MACE-MPA-0 (machine-learned potential) predicts that RuPtAgAl [F-43m] (remark: without LO-TO splitting) has an ω_max(Γ) of 208 1/cm.
PBEsol gives rhombohedral CrMg3O6 [R3, No. 146] (same cell size and shape as Mg3MoO6) a shear modulus (VRH average) of 36.15 GPa, a modulus of elasticity (Hill average) of 92.59 GPa, an elastic tensor component C11 of 177.1 GPa, an elastic tensor component C12 of 57.05 GPa and an elastic tensor component C13 of 10.67 GPa.
HSE06 predicts that hexagonal BN [P-6m2, No. 187] (+3% uniaxial deformation along [1-100], cell otherwise fixed) (remark: doubtful) has a harmonic mean of the directional hole effective masses of 1.225 m0.
HSE12 predicts that rhombohedral SnCdPb2Te4 [R3m, No. 160] (under uniaxial strain of -1.5% in the [0001] direction) has a calculated VBM–CBM gap of 0.71 eV.
PBEsol gives Ca2OsBiO6 [R-3] a magnetic moment of 0.29 μB/atom.
PBEsol predicts that tetragonal Al2Ag5 [I4/mmm, No. 139] has a D(E) averaged from about 0.2 eV below to about 0.2 eV above EF of 0.231 states/eV per atom.
HSE06@PBE gives monoclinic ordered Ga0.5Al0.5N [Cm, No. 8] (-0.75% equibiaxial strain in (100)) a calculated minimum direct band gap of 4.396 eV.
rev-vdW-DF2 gives tetragonal P [I4/mmm, No. 139] a V/N of 15.5 A^3/atom. Measurements on P (Cmce) find a volume of 19.03 Å³/atom (293 K, diffraction).
PBEsol gives monoclinic Sn5Ag2 [C2/m, No. 12] a formation enthalpy of 0.02 eV per atom.
r2SCAN gives Sn2SeSO10 [C2] (at 4.5 GPa) a V/N of 12.9 A^3/atom.
PBEsol gives AgMn2SbTe4 [I-42m] (remark: not the ground state) an elastic tensor component C11 of 44.03 GPa, an elastic tensor component C12 of 33.08 GPa, an elastic tensor component C13 of 31.69 GPa, an elastic tensor component C33 of 40.80 GPa, an elastic tensor component C44 of -1.78 GPa and a maximum local spin moment of 4.251 μ_B.
PBEsol gives monoclinic Gd2BaSe3 [C2/m, No. 12] a cell parameter a of 7.267 Å, a lattice constant b of 4.185 Å, a lattice constant c of 10.60 Å, a theoretical density of 7.096 g/cm³, a ⟨dNN⟩ of 2.952 Å and an angle between the a and c axes of the conventional cell of 90.06 °.
r2SCAN predicts that LaCuPb [P63mc] (-1.5% biaxial strain in the (10-10) plane) has a V/N of 25.0 A^3/atom.
N12 predicts that orthorhombic GaInAsSb [Pmmn, No. 59] (same cell size and shape as InAlAsSb) (remark: doubtful) has a D(E) averaged from about 0.2 eV below to about 0.2 eV above EF of 0.392 states/eV per atom.
vdW-DF gives monoclinic CoRu4WNb2 [C2/m, No. 12] a D(E) averaged from about 0.2 eV below to about 0.2 eV above EF of 1.100 states/eV per atom.
r2SCAN predicts that tetragonal CoTa2 [I4/mcm, No. 140] (under uniaxial strain of +3% in the [110] direction) has a mean lateral strain ε_lat of -1.075 %.
N12 predicts that triclinic NiPdRu2SiGe3 [P1, No. 1] (P1-ordered, unlike-pair fraction 50%) (remark: doubtful: it includes the strain energy of another functional's geometry) has a formation enthalpy of -0.50 eV per atom.
WC gives Ga2Al2NP3 [P3m1] (remark: doubtful: it includes the strain energy of another functional's geometry) a formation enthalpy of -0.42 eV per atom.
LDA predicts that tetragonal AlCuSiTe4 [I-4, No. 82] has a calculated minimum direct band gap of 1.345 eV.
PBEsol gives tetragonal GaPt2Fe [I4/mmm, No. 139] (under uniaxial strain of +2% in the [001] direction) a magnetic moment of 0.83 μB/atom.
HSE06 gives CsKTeF6 [P312] a cell parameter a of 6.549 Å, a lattice constant c of 5.893 Å, a theoretical density of 3.138 g/cm³, a ⟨dNN⟩ of 2.250 Å, a shortest bond length from K to its first coordination sphere of 2.666 Å and a maximum first-shell bond length around potassium of 2.666 Å.
HSE06 gives tetragonal Al3Cu2Pd [P4/mmm, No. 123] a calculated VBM–CBM gap of 0.00 eV.
TM predicts that monoclinic VPbO3 [P21/m, No. 11] (FM state) (remark: doubtful: it includes the strain energy of another functional's geometry) has a formation enthalpy of -1.98 eV per atom.
r²SCAN+rVV10 gives B2NP [P3m1] a V/N of 11.0 A^3/atom.
GAM predicts that inverse Heusler CoFe2Si [F-43m, No. 216] (+2% equibiaxial strain in (001)) has a V/N of 11.1 A^3/atom.
HISS predicts that IrSnTe4 [P2/m] (P2/m order with 67% unlike pairs) has a D(E) averaged from about 0.4 eV below to about 0.4 eV above EF of 0.295 states/eV per atom.
r2SCAN predicts that orthorhombic IrRuO4 [Pmn21, No. 31] (+2.4% equibiaxial strain in (001)) has a cell parameter a of 3.223 Å, a lattice constant b of 9.207 Å, a lattice constant c of 4.336 Å, a theoretical density of 9.222 g/cm³, a ⟨dNN⟩ of 1.950 Å and a shortest bond length from O to its first coordination sphere of 1.926 Å.
r2SCAN predicts that Rb2AgNiF6 [Fm-3m] has a D(E) averaged from about 0.2 eV below to about 0.2 eV above EF of 0.159 states/eV per atom, an electron spin polarization in an energy window around EF of 100 % and a maximum local spin moment of 1.378 μ_B.
HSE06 gives CsScS2 [P63/mmc] (at 2 GPa) a V/N of 24.8 A^3/atom.
PET-OMat-S (machine-learned potential) gives Ba4Ni [Fdd2] (-1% biaxial strain in the (001) plane) an E(ε) − E(0) of 0.662 meV atom⁻¹ and an average in-plane normal stress (+ tensile, − compressive) of -0.139 GPa.
vdW-DF-cx predicts that monoclinic In3Pt7 [C2/m, No. 12] (P = 10 GPa) has a D(E) averaged from about 0.2 eV below to about 0.2 eV above EF of 0.532 states/eV per atom.
r²SCAN+rVV10 gives A15 AuV3 a V/N of 14.0 A^3/atom. Experiment gives AuV3 (Pm-3m) a volume of 15.57 Å³/atom (diffraction).